r²SCAN+rVV10 predicts that monoclinic CsNaIn2I4 [P2/m] has a volume of 43.4 Å³/atom.
r²SCAN+rVV10 predicts that Na3LaPu2Se6 [C2/m] has a volume of 26.9 Å³/atom.
r2SCAN gives tetragonal ZrAgZn2 [P4/mmm] a volume of 16.9 Å³/atom.
r²SCAN+rVV10 gives KIn4Br5 [I4/m] a volume of 35.1 Å³/atom.
r²SCAN+rVV10 predicts that La6RhCl11 [C2/m] has a volume of 27.8 Å³/atom.
r2SCAN gives orthorhombic La3Ag4In4 [Immm] a volume of 25.3 Å³/atom.
r2SCAN gives orthorhombic BaSrAuGe2Si [Fmmm] a volume of 25.9 Å³/atom.
r2SCAN gives orthorhombic lead bismuth niobate a volume of 14.1 Å³/atom. In experiments on it, the volume is 13.78 Å³/atom (diffraction).
r²SCAN+rVV10 predicts that triclinic C10H10Br6CuN2 [P-1] has a volume of 14.8 Å³/atom.
r2SCAN predicts that tetragonal Mg2Pd5Au [I4/mmm] has a volume of 15.5 Å³/atom.
r2SCAN predicts that Ir2HfGa [I4/mmm] has a volume of 15.6 Å³/atom.
r2SCAN predicts that cubic HfPtCuIn [F-43m] has a volume of 17.0 Å³/atom.